SnWO5 (space group Pm, No. 6), +4.5% shear strain between [001] and [010] / PBEsol (remark: doubtful: the cells may differ in a second way, such as a distortion that only some of them made, so their differences needn't come from the stated change) / energy relative to the unstrained cell: 2.620 meV/atom
Ba2TiSnO6 (space group Fm-3m, No. 225) / PBEsol / static dielectric constant: 30.9
NiFe (space group P4/mmm, No. 123), +2.25% shear strain between [001] and [110] / PBE / net magnetic moment: 1.56 μB/atom; vs lab value: unstrained Fe0.5Ni0.5 (alloy, Fm-3m): saturation moment per atom = 1.56 μB (single crystal, 300 K, disordered, volume magnetization)
wurtzite indium arsenide / GFN1-xTB (tight binding) / elastic constant C44: 11.22 GPa / Poisson's ratio (Hill average): 0.373 / Vickers hardness (empirical estimate): 2.213 GPa / longitudinal speed of sound in a polycrystal: 3.599 km/s / transverse speed of sound in a polycrystal: 1.617 km/s / elastic Debye temperature: 178.6 K; vs lab value: InAs (F-43m): Poisson's ratio = 0.28 (polycrystal), longitudinal speed of sound = 4.35 km/s, transverse speed of sound = 2.35 km/s; InAs (sphalerite, F-43m): Debye temperature = 249 K (0 K); InAs (zinc blende, F-43m): microindentation hardness = 330 kgf/mm² (20 g load, PMT-3 microhardness tester)
Pb4GeSe3Te2 (space group Cm, No. 8) / PBE / mean distance from the Ge site to its 6 nearest neighbours: 3.029 Å
β-lithium aluminide (space group Fd-3m, No. 227), -2% biaxial strain in the (111) plane / r²SCAN (remark: without LO-TO splitting) / highest zone-center phonon frequency: 391 cm-1
HfSSe (space group R3m), +1.2% uniaxial strain along [1-100] / LDA (remark: doubtful: the gap is so narrow that the bands may be crossed or inverted) / theoretical smallest direct gap: 0.837 eV
TiSi2O6 (space group C222, No. 21), C222 order with 33% unlike pairs / r²SCAN (remark: doubtful: it includes the strain energy of another functional's geometry) / energy relative to the C222 order with 67% unlike pairs: 14.27 meV/atom
Sn2GeSiO8 (space group Cmmm, No. 65), -1% biaxial strain in the (010) plane / PBE0@PBE / theoretical smallest direct gap: 4.304 eV
In5AlP6 (space group P-4m2, No. 115) / PBEsol / mean electron effective mass: 0.08 m_e
Ge3SiO8 (space group C2/m, No. 12), -2.4% uniaxial strain along [001] / PET-OMAD-S+D3(BJ) (machine-learned potential) / volume: 8.8 Å³/atom
Ti2Pt3Se10 (space group P-3m1), +1.2% biaxial strain in the (0001) plane / PBE+D3(BJ) / volume: 20.8 Å³/atom
RuCuAl4 (space group Cmmm, No. 65), +1% biaxial strain in the (100) plane / LDA / density of states within about 0.2 eV of the Fermi level: 0.308 states/eV per atom / energy relative to the unstrained cell: 1.918 meV/atom / mean in-plane stress, positive in tension: 2.348 GPa
Hf3P2S3 (space group P-62m, No. 189) / PBEsol (remark: doubtful: it includes the strain energy of another functional's geometry) / formation energy: -1.19 eV/atom
HgBeS2 (space group P3m1) / LDA / volume: 18.2 Å³/atom
ThNi2Ge2 (space group I4/mmm, No. 139), +0.75% biaxial strain in the (001) plane / AM05 / density of states within about 0.2 eV of the Fermi level: 0.538 states/eV per atom / energy relative to the unstrained cell: 1.366 meV/atom / mean in-plane stress, positive in tension: 1.720 GPa
MnPtSn (space group P4_2/mmc, No. 131) / PBEsol / volume: 19.7 Å³/atom; vs lab value: MnPtSn (F-43m): volume = 20.48 Å³/atom (diffraction)
YScAuGa (space group P-43m, No. 215), at 1.5 GPa / PET-MAD-S 1.6 (machine-learned potential) / volume: 20.7 Å³/atom
manganese(II) oxide (space group I-4m2, No. 119) / HSEsol / largest spin moment on one atom: 3.785 μB; vs lab value: MnO (Fm-3m): ordered moment = 5 μB (for Mn, neutron diffraction)
GeSi2O6 (space group C2, No. 5), +2.4% uniaxial strain along [001] / HSE06@PBE / theoretical band gap: 6.66 eV
cubic SnTiO3 (space group Pm-3m, No. 221) / HSE06 / theoretical smallest direct gap: 2.046 eV
SbBN2 (space group Pmmn, No. 59), at 1.5 GPa / PBEsol / density of states within about 0.2 eV of the Fermi level: 0.272 states/eV per atom
CsCl-type ruthenium aluminide, at 4 GPa / LDA / theoretical band gap: 0.00 eV; vs lab value: RuAl (Pm-3m) at ambient pressure: band gap = 0 eV (metallic, no gap)
B2 MnZn, -0.8% biaxial strain in the (001) plane / PBE / density of states within about 0.4 eV of the Fermi level: 0.608 states/eV per atom / highest zone-centre vibration of the computed cell: 240.1 cm⁻¹ / largest spin moment on one atom: 3.319 μB / energy relative to the unstrained cell: -0.053 meV/atom / mean in-plane stress, positive in tension: 0.028 GPa; vs lab value: unstrained Mn0.50Zn0.50 (alloy, β1, CsCl type, Pm-3m): ordered moment = 3.4 μB (for Mn, canted, total Mn moment, neutron diffraction)